First-principles data

Q: What does DFT-r2SCAN give for cubic ordered Sr0.5Ba0.5TiO3 (Fm-3m, No. 225)?
A: The calculated direct band gap is 2.131 eV.
Experiment gives Sr0.5Ba0.5TiO3 (alloy, Pm-3m) a smallest direct gap of 3.96 eV (film, optical transmittance).

Task: estimate the DFT-PBE result for wurtzite BeO (P6_3mc, No. 186) (biaxial ε∥ = +2.4%, (0001) plane) (remark: without LO-TO splitting).
Answer: highest optical phonon frequency at Γ 834 1/cm
When unstrained BeO (bromellite, P63mc) is measured, the highest zone-centre phonon is 1097 cm⁻¹ (Raman).

Q: What does PET-OMAD-S (machine-learned potential) give for Sn5Si9 (R3m) (-2.4% uniaxial strain along [11-20])?
A: The atomic volume is 24.5 Å3/atom.

Q: What does DFT-PBE give for rock-salt AgCl (Fm-3m) (+2.4% biaxial strain in the (111) plane) (remark: without LO-TO splitting)?
A: The highest optical phonon frequency at Γ is 92 1/cm.
As measured, unstrained AgCl (Fm-3m) has a highest zone-centre phonon of 105 cm⁻¹ (290 K, far-infrared reflection).

Q: What does DFT-r2SCAN give for tetragonal VTaCN (P4/mmm, No. 123)?
A: The ρ_calc is 10.74 g cm⁻³, the average nearest-neighbour interatomic distance is 2.139 Å, the cell length a is 3.025 Å, the c is 4.359 Å and the average V-site bond length (6 nearest neighbors) is 2.153 Å.

Q: What does MACE-MPA-0 (machine-learned potential) give for B2 TiCo (remark: without LO-TO splitting)?
A: The highest optical phonon frequency at Γ is 158 1/cm.

Q: What does HSE06@PBE give for orthorhombic AlYO3 (Imma, No. 74) (uniaxially strained by +1.5% along [001])?
A: The calculated direct band gap is 6.168 eV.

Q: What does DFT-r2SCAN give for cubic BaTiO3 (Pm-3m) (+1.8% shear strain between [001] and [110]) (remark: doubtful)?
A: The orientationally averaged effective hole mass (harmonic average) is 1.188 m_0.

Q: What does DFT-PBE give for L10 NiZn (P4/mmm)?
A: The DOS near EF (about ±0.2 eV) is 0.310 states/eV per atom and the average Fermi velocity is 7.283 10⁵ m/s.

Task: estimate the DFT-PBEsol result for cubic Cd2Hf (Fd-3m, No. 227) (at the lattice parameters of HfZn2).
Answer: DOS near EF (about ±0.2 eV) 1.145 states/eV per atom, Voigt–Reuss–Hill shear modulus 115.0 GPa, Young's modulus (Voigt–Reuss–Hill average) 307.0 GPa, elastic stiffness constant C11 453.1 GPa, elastic stiffness constant C12 238.8 GPa and elastic stiffness constant C44 120.5 GPa

Q: What does DFT-PBEsol give for hexagonal MoCrCN (P-6m2, No. 187) (under 8 GPa pressure)?
A: The volume strain εV is -2.064 %.

Q: What does DFT-r2SCAN give for tetragonal W2MoN3 (I4/mmm, No. 139)?
A: The atomic volume is 10.3 Å3/atom.

Q: What does DFT (LDA) give for a two-dimensional (2D) nanosheet of Si?
A: The average in-plane Young's modulus Y2D is 74.01 N/m.

Task: estimate the DFT-PBE result for a two-dimensional (2D) nanosheet of GaAgSSe.
Answer: DOS near EF (about ±0.2 eV) 0.742 states/eV per atom and average in-plane Young's modulus Y2D 22.90 N/m

Task: estimate the DFT-PBEsol result for monoclinic TaScO4 (P2_1/c, No. 14).
Answer: atomic volume 11.8 Å3/atom

Task: estimate the DFT-PBEsol result for rhombohedral CrY2CaO6 (R-3, No. 148) (under 4 GPa pressure).
Answer: net magnetic moment μ 0.20 μB/atom

Task: estimate the DFT-PBEsol result for RuCoSn2 (P6/mmm).
Answer: atomic volume 18.0 Å3/atom

Q: What does PET-OMat-S (machine-learned potential) give for Ti3AlC2 (P63/mmc)?
A: The ΔEf is -0.81 eV/atom.

Task: estimate the DFT-r2SCAN result for CuS2 (Pa-3).
Answer: atomic volume 16.1 Å3/atom
As measured, it has a volume of 16.17 Å³/atom (diffraction).

Q: What does PET-OMat-S (machine-learned potential) give for rhombohedral Ge3Hf3N8 (R3, No. 146)?
A: The Voigt–Reuss–Hill shear modulus is 27.92 GPa, the Young's modulus (Voigt–Reuss–Hill average) is 78.78 GPa, the elastic stiffness constant C11 is 176.0 GPa, the elastic stiffness constant C12 is 103.1 GPa, the elastic stiffness constant C13 is 143.9 GPa and the elastic stiffness constant C33 is 257.4 GPa.

Task: estimate the DFT-PBE result for cubic SnTiBa2O6 (Fm-3m, No. 225).
Answer: atomic volume 13.9 Å3/atom

Q: What does MACE-MPA-0 (machine-learned potential) give for tetragonal TaTiO4 (I-4m2, No. 119) (uniaxially strained by -2% along [100])?
A: The atomic volume is 12.5 Å3/atom.

Q: What does DFT-PBEsol give for LiMg2Mn3O8 (R3m) (at 15 GPa)?
A: The atomic volume is 9.0 Å3/atom.

Task: estimate the PBE+D4 result for Al4TeSe2S (P3m1) (remark: without LO-TO splitting).
Answer: highest optical phonon frequency at Γ 464 1/cm

Q: What does DFT-r2SCAN give for monoclinic Al5CuCo (Cm, No. 8) (uniaxially strained by -1.2% along [010])?
A: The cell length a is 11.96 Å, the lattice parameter b is 2.664 Å, the c is 6.362 Å, the ρ_calc is 4.352 g cm⁻³, the average nearest-neighbour interatomic distance is 2.506 Å and the shortest Al–X distance (X in the first shell) is 2.463 Å.

Q: What does DFT-r2SCAN give for tetragonal RhSr2O4 (I4/mmm, No. 139) (under 9 GPa pressure)?
A: The DOS near EF (about ±0.2 eV) is 0.284 states/eV per atom, the spin polarisation of the electronic states near the Fermi level is -85.61 % and the largest local spin magnetic moment μ_spin is 0.695 μ_B.

Q: What does DFT-PBE give for trigonal Hf3CN2 (P-3m1, No. 164) (uniaxially strained by +2% along [0001])?
A: The calculated band-gap energy is 0.00 eV.

Q: What does PBE+U give for monoclinic Nb2CoYO8 (P2/c, No. 13)?
A: The net magnetic moment μ is 0.00 μB/atom.

Task: estimate the DFT (LDA) result for rhombohedral CdCl2 (R-3m, No. 166) (shear strain of +3% between the [0001] and [1-100] directions).
Answer: E_strained − E_unstrained 0.435 meV per atom and stress in shear 0.194 GPa

Task: estimate the DFT (LDA) result for rhombohedral MnCaS2 (R3m, No. 160) (remark: not the ground state).
Answer: net magnetic moment μ 1.25 μB/atom

Q: What does DFT-PBEsol give for trigonal Al4GaInN6 (P3m1, No. 156)?
A: The conduction-band effective mass is 0.29 m_0.

Q: What does revPBE give for TaVO5 (I4mm)?
A: The calculated band-gap energy is 0.20 eV.